First-principles data

Calculations on ErPdSn (space group P-62m) with PBEsol yield a crystal density of 10.30 g/cc, a mean nearest-neighbour distance of 2.851 Å, an a of 7.534 Å, a cell length c of 3.860 Å and a ⟨d⟩ from the Er site to its 11 NNs of 3.143 Å. As measured, it has a = 7.43, c = 3.94 Å (Fe2P type).

Calculations on Mo3S4Se2 (space group P3m1) (on the lattice of Zr3S4Se2) with r²SCAN yield a magnetization M of 0.7 μB/atom.

With LDA, we obtain for CdIn2SiAs2P2 (space group Fmm2) a heat of formation of -0.2 eV/atom.

Calculations on In3Li (space group Pm-3m) (on the lattice of In3Ga) with PBEsol (remark: doubtful: two programs disagree under PBEsol) yield an intrinsic resistivity at 300 K of 12 micro-ohm cm.

Calculations on A15 Fe (space group Pm-3n) with HSE06 yield a volume per atom of 13 A^3/atom. In experiments on Fe (Im-3m), the volume is 11.84 Å³/atom (diffraction).

Calculations on InAl4SbAs4 (space group R3m) (-0.5% biaxial strain in the (11-20) plane) with PET-OMAD-S (machine-learned potential) yield a min. optical phonon freq. at Γ (imag. as negative) of 35.44 cm⁻¹.

With GAM, we obtain for In6AlAs6Sb (space group R3m) a min. optical phonon freq. at Γ (imag. as negative) of 22.76 cm⁻¹.

Calculations on Mn2Ge (space group P63/mmc) with OFR2 yield a density of states N(E) averaged over approximately E_F ± 0.2 eV of 0.733 states/eV per atom, a spin polarisation in the vicinity of the Fermi level of -12.81 % and a maximum local spin moment of 2.649 μ_B.

Calculations on Zr3Sc3Ru2Pt4 (space group I4/mmm) with HISS yield a calculated electronic band gap of 0.0 eV.

With PBE0+SOC, we obtain for Zn2TiPbO6 (space group R3) a calculated minimum direct energy gap of 4.264 eV, an isotropic shear modulus μ (Hill approximation) of 69.77 GPa, a Young's modulus (Voigt–Reuss–Hill average) of 185.7 GPa, an elastic stiffness constant C11 of 305.4 GPa, an elastic stiffness constant C12 of 156.8 GPa and an elastic stiffness constant C13 of 118.6 GPa.

Calculations on Ag2CdSnBr6 (space group R3) with vdW-DF3-opt1 yield a calculated minimum direct energy gap of 2.204 eV.

With r²SCAN, we obtain for K4Pd2Te3Se (space group Cm) a mean bond length at the Se site for 2-fold coordination of 2.539 Å and a mean bond length at the Te site for 2-fold coordination of 2.654 Å.

Calculations on LaYGeSe (space group R3m) with HSE06 yield a calculated electronic band gap of 0.0 eV.

With PBEsol, we obtain for Ba4SbTe2Cl (space group I4/mmm) a volume per atom of 40 A^3/atom.

Calculations on NaO (space group P63/mmc) with AM05 yield a total (electronic + ionic) dielectric constant of 7.

With PBEsol+DMFT, we obtain for SrTiPt2Ga (space group I-4m2) a maximum PM-phase persistent d-shell moment of 0.304 μ_B, a maximum equal-time d-shell moment of 1.623 μ_B and a quasiparticle mass enhancement factor m*/m_b of 1.144.